Crystal  Space group  Functional  Remark  Result  experiment
Li2CdGeSe4  I-42m, tetragonal  SevenNet-l3i5+D3(BJ) (machine-learned potential)  -  Hill shear modulus 11.94 GPa; modulus of elasticity (Hill average) 32.50 GPa; elastic constant C11 51.80 GPa; elastic constant C12 38.09 GPa; elastic constant C13 32.77 GPa; elastic constant C33 44.45 GPa  -
scandium gold gallium germanide Sc2AuGaGe2  Pmm2, orthorhombic  MACE-MPA-0 (machine-learned potential)  -  Hill shear modulus 28.58 GPa; modulus of elasticity (Hill average) 77.47 GPa; Hill-averaged Poisson ratio 0.355; longitudinal wave speed cL in a polycrystal 4.136 km/s; S-wave velocity of the polycrystalline material 1.960 km/s; Debye temperature from elastic wave velocities 247.5 K  -
scandium gallium oxide ScGaO3  C2/m, monoclinic  SevenNet-0+D3(BJ) (machine-learned potential)  -  Hill shear modulus 59.31 GPa; modulus of elasticity (Hill average) 156.2 GPa; Hill-averaged Poisson ratio 0.317; longitudinal wave speed cL in a polycrystal 6.981 km/s; S-wave velocity of the polycrystalline material 3.616 km/s; Debye temperature from elastic wave velocities 527.7 K  -
Nb-Pt-Al compound Nb6PtAl  P-4m2, tetragonal  PET-OMat-S (machine-learned potential)  -  Hill shear modulus 65.12 GPa; modulus of elasticity (Hill average) 172.8 GPa; elastic constant C11 284.1 GPa; elastic constant C12 108.5 GPa; elastic constant C13 105.2 GPa; elastic constant C33 289.0 GPa  -
Hg2Cd3S4Se  R3m, rhombohedral  PET-MAD-S 1.6 (machine-learned potential)  -  Hill shear modulus 13.67 GPa; modulus of elasticity (Hill average) 37.94 GPa; elastic constant C11 75.54 GPa; elastic constant C12 49.75 GPa; elastic constant C13 42.68 GPa; elastic constant C33 84.32 GPa  -
Ge3Si3N8  C2  PET-OMat-S+D3(BJ) (machine-learned potential)  -  Hill shear modulus 126.8 GPa; modulus of elasticity (Hill average) 320.0 GPa  -
β-GaN  -  optB88-vdW  -  Hill shear modulus 100.4 GPa; modulus of elasticity (Hill average) 251.5 GPa; elastic constant C11 249.4 GPa; elastic constant C12 129.8 GPa; elastic constant C44 142.0 GPa  C11 285 GPa (4.7 K, picosecond acoustics); GaN (F-43m): Young's modulus 293 GPa (film, Berkovich nanoindentation), C12 149 GPa (film, 515 nm, 295 K, surface Brillouin scattering), C44 157.7 GPa (film, 515 nm, 295 K, surface Brillouin scattering); GaN (P63mc): shear modulus 123 GPa (isotropic average of measured elastic constants)
Ti4VC2N3  R3m, rhombohedral  PET-MAD-S 1.6 (machine-learned potential)  -  Hill shear modulus 159.2 GPa; modulus of elasticity (Hill average) 395.2 GPa; elastic constant C11 457.5 GPa; elastic constant C12 142.6 GPa; elastic constant C13 166.6 GPa; elastic constant C33 427.9 GPa  -
β-Sn3N4  P63/m  r²SCAN  -  Hill shear modulus 38.41 GPa; modulus of elasticity (Hill average) 104.6 GPa; elastic constant C11 165.7 GPa; elastic constant C12 113.0 GPa; elastic constant C13 78.02 GPa  Sn3N4 (γ, spinel, Fd-3m): shear modulus 64 GPa (nanoindentation)
Sn5C4Ge  P3m1  PET-OMAD-S (machine-learned potential)  doubtful: it relaxed to a cell whose proportions differ from the given one's by over 8%  Hill shear modulus 45.68 GPa; modulus of elasticity (Hill average) 119.5 GPa; elastic constant C11 170.3 GPa; elastic constant C12 73.65 GPa; elastic constant C13 65.89 GPa; elastic constant C33 182.2 GPa  -
In2GeSiO7  Cm, monoclinic  MACE-MPA-0 (machine-learned potential)  -  Hill shear modulus 51.87 GPa; modulus of elasticity (Hill average) 137.2 GPa  -
Ti-Pt-Zn compound TiPtZn2  Fm-3m, cubic  MACE-MPA-0 (machine-learned potential)  -  Hill shear modulus 41.15 GPa; modulus of elasticity (Hill average) 112.5 GPa; elastic constant C11 149.0 GPa; elastic constant C12 136.1 GPa; elastic constant C44 108.1 GPa; Hill-averaged Poisson ratio 0.366  -